1. Bi3AsSe6 in R3m, +2% (0001) biaxial strain: HSE06+D3(BJ) theoretical band gap 0.43 eV
2. ordered In0.5Al0.5Sb in R3m, -1.5% (0001) biaxial strain: B3PW91 theoretical band gap 1.41 eV
3. B20 FeSi: PBEsol (remark: doubtful: the gap is so narrow that the bands may be crossed or inverted) theoretical band gap 0.14 eV [experiment: band gap 0.04 eV (approximate, correlated semiconductor, low-temperature gap)]
4. Heusler GaMnFe2: HSE12s (remark: not the ground state) theoretical band gap 0.00 eV
5. hcp Cd in P63/mmc: HSE06 theoretical band gap 0.00 eV [experiment: band gap 0 eV (a metal, no gap)]
6. PdPtLa2P2 in P-6m2: PBEsol+SOC theoretical band gap 0.00 eV
7. ordered Cs0.25K0.25Rb0.5AgTe in I4mm: HSE06 theoretical band gap 1.64 eV
8. BeCd2O3 in Imm2, -0.8% biaxial strain in the (001) plane: HSE06 theoretical band gap 1.95 eV
9. CdZn2In2O6 in R3m, +3% biaxial strain in the (11-20) plane, other dimensions held: r²SCAN+D3(BJ)-ATM theoretical band gap 0.76 eV
10. CuPF6 in Fm-3m: HSE06 theoretical band gap 3.33 eV
11. PdNb2S4Se2 in C2/m, -1% uniaxial strain along [010]: vdW-DF-cx theoretical band gap 0.00 eV
12. ordered Sc0.5In0.5N in P4/nmm: HSE06 theoretical band gap 1.55 eV
13. PbGaTi4 in P-6m2: LDA theoretical band gap 0.00 eV
14. weberite-type TaLa3O7, -1% uniaxial strain parallel to [100]: r²SCAN+D3(BJ)+SOC theoretical band gap 3.94 eV [experiment: unstrained TaLa3O7 (orthorhombic weberite, Cmcm): band gap 4.6 eV]
15. Pb7SnSe8 in P4/mmm, on the lattice of Pb7SnS8: v2-sregTM theoretical band gap 0.00 eV
16. V2HfC2 in Immm: HISS+SOC theoretical band gap 0.00 eV
17. In2CuAgAu2 in C2: HSE06 theoretical band gap 0.00 eV
18. GaAg2BSeS3 in P1: LDA theoretical band gap 1.37 eV
19. ZnCd2Se2Te in I-4m2: r2SCAN theoretical band gap 1.02 eV
20. chalcopyrite GaAgSe2 in I-42d, +2.4% uniaxial strain parallel to [110]: GW (G0W0 from HSE06) theoretical band gap 1.69 eV [experiment: unstrained GaAgSe2 (I-42d): band gap 1.7 eV (optical absorption edge)]
21. Ba4CaTe5 in I4/mmm: HSE06 theoretical band gap 2.24 eV
22. ordered HfTa0.5Nb0.5Si0.25Ge0.75 in C2: r2SCAN theoretical band gap 0.00 eV
23. Ir3V in Pm-3m, ε = +3% along [001], all other strain components zero: r2SCAN theoretical band gap 0.00 eV
24. GaB2N2P in I-4m2, on the lattice of AlB2N2P: PBE0 theoretical band gap 2.55 eV